Computed values

## InScO3 (space group R32)
DFT-HSE06 results
theoretical bandgap energy: 4.28 eV

## MoRuS5 (space group I4mm)
LAK results
remark: doubtful: it includes the strain energy of another functional's geometry
ΔEf: 0.09 eV per atom

## Sn3Ag5Ni4 (space group P3m1), pressurized to 4.5 GPa
vdW-DF2 results
N(E) within ~0.4 eV of EF: 0.492 states/eV per atom

## β-silicon nitride
GFN1-xTB (tight binding) results
electron band mass: 1.26 m_e
experiment: Si3N4 (amorphous): electron mass 0.5 m_e (film, approximate value)

## ZrSiC2 (space group P6_3mc), uniaxial strain ε = -1.5% along [0001]
DFT-r2SCAN results
mean transverse normal strain: 0.394 %

## AuLi3Br4 (space group I4/mmm)
DFT-PBE results
elastic tensor component C33: 37.29 GPa
elastic tensor component C44: 11.47 GPa
Poisson's ratio (Hill): 0.319
isotropic aggregate VP: 3.081 km s⁻¹
transverse acoustic velocity vT in polycrystalline form: 1.590 km s⁻¹
Debye characteristic temperature from elastic data: 186.7 K

## MoReS4 (space group P-6m2)
DFT-r2SCAN results
N(E) within ~0.2 eV of EF: 0.586 states/eV per atom

## nitinol (TiNi) (space group P4/nmm), pressurized to 7.5 GPa
DFT-PBEsol results
mean atomic volume: 12.5 Å³/atom
experiment: TiNi (P21/m) at ambient pressure: volume 13.70 Å³/atom (diffraction)

## ordered AlAs0.5Sb0.5 (space group P-4m2)
LDA (VWN) results
theoretical min. direct gap: 0.605 eV

## HSnPO3, atomically thin sheet
SCAN results
electron band mass: 1.50 m_e

## GaTlZnO4 (space group R3m), pressurized to 1.5 GPa
DFT-PBEsol results
mean atomic volume: 12.2 Å³/atom

## MoW2Si6 (space group C222), -2% equibiaxial strain in (010)
DFT-PBEsol results
frequency of the lowest Γ-point optical mode (negative values denote imaginary frequencies): 160.7 1/cm

## TaTiBa2O6 (space group P4/mmm)
DFT-PBE results
mean atomic volume: 13.6 Å³/atom

## TaVC2 (space group P4/mmm)
DFT-r2SCAN results
mean atomic volume: 10.2 Å³/atom

## tetragonal zirconium oxysulfide, -1.5% equibiaxial strain in (001)
PET-OMat-S (machine-learned potential) results
strain-induced change in total energy: 5.618 meV/atom
average in-plane stress (σxx + σyy)/2 (tensile > 0): -4.464 GPa

## NaLiSbNbS6 (space group R3)
MACE-MPA-0 (machine-learned potential) results
bulk modulus B: 26 GPa